Compound & Space group & Case & Method & Atomic volume [Å³/atom] & observed \\
\hline
Mg2HgTe3 & Pnnm & - & r2SCAN+rVV10 & 34 & - \\
Co$_{16}$MoO$_4$(TeO$_6$)$_4$(TeO$_3$)$_3$ & P1 & - & r2SCAN+U+rVV10 & 12 & - \\
VS & Cmcm & - & r²SCAN & 16 & VS (P63/mmc): volume 14.21 Å³/atom (diffraction) \\
USc$_6$C$_6$ & R$\bar{3}$ & - & r²SCAN & 14 & - \\
V$_2$O$_3$ (vanadium trioxide) & C2/c & - & HSE06 & 10 & volume 10.01 Å³/atom (diffraction) \\
Hf$_4$Sn$_2$C$_3$ & P$\bar{3}$m1 & - & r²SCAN & 16 & - \\
Cs2Ca6Au2PbSb3 & P4mm & - & r2SCAN+rVV10 & 33 & - \\
MgZr$_2$O$_5$ & Cmcm & - & r²SCAN & 13 & - \\
HoNi6Pt24Pb & P4/mmm & - & r²SCAN & 15 & - \\
spinel trizirconium tetranitride & - & - & r²SCAN & 14 & Zr3N4 (I-43d): volume 10.94 Å³/atom (diffraction) \\
CdSc$_4$Hf(AsO$_4$)$_6$ & C2 & - & r²SCAN & 11 & - \\
Hg3Cd4O6(OH)Cl & P21/c & - & r2SCAN+rVV10 & 15 & - \\
HoIrSb & Pnma & - & r²SCAN & 21 & - \\
ReAlSi & I4mm & - & r²SCAN & 13 & - \\
BaLaSb & I4/mmm & - & r2SCAN+rVV10 & 38 & - \\
Mg11Cd6Zn12GeSe30 & P1 & - & HSEsol & 25 & - \\
InZrN$_2$ & R$\bar{3}$m & - & r²SCAN & 13 & - \\
PbGe$_7$O$_{16}$ & P1 & non-spin-polarized & HSE06 & 16 & - \\
CuV$_2$O$_6$ (copper(II) metavanadate) & C2/c & - & r2SCAN+U & 11 & - \\
La$_4$YON$_4$ & C2/m & - & PBEsol & 17 & - \\
Ti2Re & P-3m1 & - & r²SCAN & 16 & - \\
WAl & P4/nmm & - & r²SCAN & 15 & - \\
La$_3$Th$_2$Ge$_3$ & P6$_3$/mcm & - & r²SCAN & 29 & - \\
PbY$_7$Bi$_8$Te$_{24}$ & R3m & - & r2SCAN+rVV10 & 35 & - \\
Ti$_5$CN$_3$ & R3m & - & r²SCAN & 11 & - \\
BaCuAl & P2$_1$3 & - & r²SCAN & 27 & - \\
PrLuO$_3$ perovskite & - & - & r²SCAN & 14 & - \\
Bi$_3$Te$_2$S & P$\bar{3}$m1 & - & r2SCAN+rVV10 & 32 & - \\
ScZr$_2$N$_3$ & Immm & - & r²SCAN & 12 & - \\
AcF$_3$ (actinium trifluoride) & P6$_3$/mmc & - & r²SCAN & 15 & - \\
EuHfS$_3$ & Pnma & - & r²SCAN & 23 & - \\
HgAl4 & P21/m & - & r²SCAN & 18 & - \\